According to PET-OMat-S (machine-learned potential), ScNiP in Pnma has a V/N of 14 A^3/atom.

According to rVV10, ZrPtS₄ in P2/m has a lowest zone-center optical phonon frequency (negative if imaginary) of -106.8 cm^-1.

According to PET-MAD-S 1.6 (machine-learned potential), TiNbCSi in R3m has a V/N of 13 A^3/atom.

According to GGA-PBE, a sheet of SbInSeTe2 (on the lattice of SbBiSeTe2) (remark: doubtful) has an electron affinity of 4.4 eV.

According to GGA-PBE, Sc₂AlBiO₆ in R3 has a hole eff. mass (directional harmonic avg.) of 2.721 mₑ.

According to r²SCAN, Al₃PAs₂ in Cmc2₁ has a V/N of 22 A^3/atom.

According to GGA-PBEsol, PdCoPt₃Ni₃ in P4̄m2 has a theoretical density of 15.02 g/cm3, an average nearest-neighbor distance ⟨d_NN⟩ of 2.555 Å, a lattice parameter a of 3.719 Å, a c-axis lattice parameter of 7.408 Å and an average Pd-site bond length (12 nearest neighbors) of 2.691 Å.

At the PET-OMat-S (machine-learned potential) level, CrMnP in P4/nmm shows a V/N of 12 A^3/atom.

At the GGA-PBE level, AuLi₃Se₂ in Cmme (remark: doubtful: it includes the strain energy of another functional's geometry) shows an enthalpy of formation of -0.8 eV per atom.

According to r²SCAN, VPt₃Se₈ in P2/m has a density of states within about 0.4 eV of the Fermi energy of 0.278 states/eV per atom, a spin polarisation near the Fermi level of 39.90 % and a largest local magnetic moment (spin contribution) of 1.729 μB.

According to PBE+D3, BiAsN₂F₂ in C2/c (remark: doubtful: the k-points may have missed a band edge, or a crossing of bands) has a hole eff. mass (directional harmonic avg.) of 0.696 mₑ.

According to GGA-PBEsol, MgCo₆Ge₃Si₃ in P6̄m2 (under biaxial strain of +2.4% in the (0001) plane, other dimensions fixed) has a theoretical bandgap of 0.0 eV.

According to LDA, elpasolite CLYC in Fm3̄m (uniaxially strained by -2.4% along [001]) has a V/N of 26 A^3/atom. Experiment gives unstrained Cs2LiYCl6 (Fm-3m) a volume of 28.82 Å³/atom (diffraction).

According to LDA, Li₈HfO₆ in R3̄ (at 9 GPa) has a theoretical lowest direct band-gap energy E_dir of 5.876 eV.

According to GGA-PBEsol, β-strontium disilicide in I4₁/amd has a density of states within about 0.2 eV of the Fermi energy of 0.277 states/eV per atom.

At the GGA-PBE level, MgGeC₂N₄ in C2/m (at the lattice parameters of MgSnC₂N₄) shows an average nearest-neighbor distance ⟨d_NN⟩ of 1.528 Å and an average Ge-site bond length (6 nearest neighbors) of 2.492 Å.

According to SevenNet-0 (machine-learned potential), In₄AlP₄As in Cm has an arithmetic mean of the Voigt and Reuss shear moduli of 27.60 GPa and a Young's modulus (Voigt–Reuss–Hill average) of 71.58 GPa.

At the GGA-PBEsol level, Ta₆AlSb in Pm3̄ shows a density of states within about 0.2 eV of the Fermi energy of 1.156 states/eV per atom.

At the LDA level, GaBN₂ in R3m shows a direction-averaged optical dielectric constant of 5.390, a long-wavelength index of refraction (isotropic average) of 2.322 and a double refraction (n_e − n_o) of 0.056.

At the r²SCAN level, trigonal tellurium (uniaxially strained by +3.6% along [0001]) shows a V/N of 36 A^3/atom. Measurements on unstrained Te (P3121) find a volume of 33.99 Å³/atom (diffraction).

At the GGA-PBE level, thallium tantalum selenide in I4̄3m shows a total (electronic + ionic) dielectric constant of 21.

According to r²SCAN, RhCuAl₂ in P4/mmm has a density of states within about 0.2 eV of the Fermi energy of 0.288 states/eV per atom and a mean carrier speed at the Fermi energy of 7.534 10⁵ m/s.

At the GGA-PBEsol level, FeCo₃Pd₂ in P3m1 shows a V/N of 12 A^3/atom.

At the TPSS level, Pb₅Si₆ in C2/c (at 6 GPa) shows a theoretical bandgap of 0.0 eV.